formula, space group, case, functional, remark, result, observed
RuRhGa2, P4/mmm, -, DFT-LDA, -, formation enthalpy -0.56 eV per atom, -
In2Ga2AlSb5, I-4m2, -, r2SCAN meta-GGA, -, theoretical band-gap energy 0.41 eV, -
lanthanum yttrium copper oxide La₂YCuO₆, P2/m, -, AM05, doubtful: the cell and its end members may not have kept one structure, ΔE_mix vs. P2/m La₃CuO₆ and P2/m Y₃CuO₆ 40.33 meV/atom, -
Rb4MgP2, R-3m, -, GGA-PBEsol, without LO-TO splitting, highest-frequency Γ mode without LO–TO splitting 461 1/cm, -
calcium magnesium sulfide CaMg₂S₃, Immm, -, PET-MAD-S 1.6 (machine-learned potential), -, formation enthalpy -1.94 eV per atom, -
K₅H₄F, R-3m, -, r2SCAN meta-GGA, -, theoretical band-gap energy 3.91 eV, -
AgBSnO₄, I-4, -, GGA-PBEsol, -, formation enthalpy -1.51 eV per atom, -
Zr₃PdAu₅Al₃ intermetallic, Imm2, -, r2SCAN meta-GGA, -, V/N 17.8 Å3/atom, -
Ti₃Mo₂Al intermetallic, P4/mmm, -, PET-OMat-S (machine-learned potential), -, formation enthalpy -0.22 eV per atom, -
θ-Al₂O₃, C2/m, "(001) biaxial strain, ε = -2%", GGA-PBEsol, -, V/N 9.2 Å3/atom, unstrained Al2O3 (C2/m): volume = 9.37 Å³/atom (diffraction)
ZrScInAl intermetallic, I4/mmm, -, MS-B86bl, -, formation enthalpy -0.43 eV per atom, -
hafnon (HfSiO₄), -, "(110) biaxial strain, ε = +2%", SevenNet-l3i5 (machine-learned potential), -, strain energy Es 8.445 meV/atom; ⟨σ∥⟩ (tension positive) 6.122 GPa, -
wurtzite ZnTe, P6₃mc, +2.4% biaxial (0001) strain at constant perpendicular cell length, r²SCAN0, -, theoretical smallest valence-to-conduction band gap at the same k-point 3.014 eV, "ZnTe (P63mc): band gap = 2.3 eV (nanostructure, micro-photoluminescence of single nanowires at room temperature)"
KGeP, P3m1, -, HSE06 hybrid DFT, -, theoretical smallest valence-to-conduction band gap at the same k-point 1.439 eV, -
CaRu2O6, P-31m, -, SevenNet-l3i5 (machine-learned potential), -, V/N 13.0 Å3/atom, -
CsCaP, P4/nmm, +0.5% biaxial strain in the (001) plane, r2SCAN meta-GGA, -, unit-cell parameter a 5.108 Å; c-axis lattice parameter 8.067 Å; D_calc 3.218 g/cc; average nearest-neighbor distance 3.157 Å; shortest P–neighbor distance in the first coordination shell 2.903 Å; largest P–ligand distance in the first coordination shell 2.903 Å, -